Computed values

GGA-PBEsol gives GaAlNAs(112̄0) surface (space group P3m1) (7.2 Å slab) a valence band maximum below the vacuum level of 5.1 eV.
PBE+D3(BJ) predicts that the (0001) surface of InGaO3 (space group R-3) (14.1 Å film) has a valence band maximum below the vacuum level of 6.3 eV.
r2SCAN meta-GGA predicts that ordered Hg₀.₅Zn₀.₅S₀.₅Se₀.₅(112̄0) surface (space group P3m1) (4.1 Å slab) has a valence band maximum below the vacuum level of 6.2 eV.
Experiment gives SnO2 (rutile, P42/mnm) an ionisation energy of 8.5 eV. rev-vdW-DF2 predicts that a 2D sheet of SnO₂ (space group P6₃mc) (3L) (remark: doubtful) has a valence band maximum below the vacuum level of 8.5 eV.
GGA-PBEsol gives a (100) film of SnSiO4 (about 9 Å thick (on the ordered crystal's own axes)) a valence band maximum below the vacuum level of 7.4 eV.
r2SCAN meta-GGA predicts that monoclinic Ag₂CO₃(001) surface (15.0 Å slab) has a valence band maximum below the vacuum level of 6.3 eV.
GGA-PBEsol gives a 2D sheet of WSeS (remark: doubtful) a valence band maximum below the vacuum level of 5.3 eV.
In the lab, GaSe (P-6m2) shows an ionisation energy of 5.4 eV (ultraviolet photoemission in ultrahigh vacuum). DFT-LDA gives a 2D sheet of γ-GaSe (4L) (remark: doubtful) a valence band maximum below the vacuum level of 5.3 eV.
GGA-PBEsol gives wurtzite BP(112̄0) surface (space group P6₃mc) (11.2 Å slab) a valence band maximum below the vacuum level of 5.5 eV.
PBE0@PBE gives Al₄N₃F₃(100) surface (space group C2) (16.2 Å slab) a valence band maximum below the vacuum level of 6.1 eV.
PBE+D4 gives AgHF₂(101̄0) surface (space group R3̄m) (5.6 Å slab) a valence band maximum below the vacuum level of 6.5 eV.
rVV10 predicts that a 2D sheet of GeSb₂Te₄ (space group R3m) (number of layers: 1) (remark: doubtful) has a valence band maximum below the vacuum level of 4.7 eV.
As measured, CaSnO3 (Pnma) has an ionisation energy of 8.305 eV (film, 12 nm, in situ UPS). GGA-PBEsol predicts that ilmenite-type CaSnO₃(0001) surface (5.1 Å slab) has a valence band maximum below the vacuum level of 4.0 eV.
HSE06@PBE predicts that ordered ZnS₀.₅Se₀.₅(112̄0) surface (space group R3m) (5.9 Å slab) has a valence band maximum below the vacuum level of 6.6 eV.
BLYP+D3(BJ) predicts that a (110)-oriented slab of AlAs (approx. thickness 10 Å, Sb instead of the outermost As) has a valence band maximum below the vacuum level of 4.3 eV.
DFT-LDA gives ilmenite CdSnO₃(0001) surface (9.9 Å slab) a valence band maximum below the vacuum level of 6.7 eV.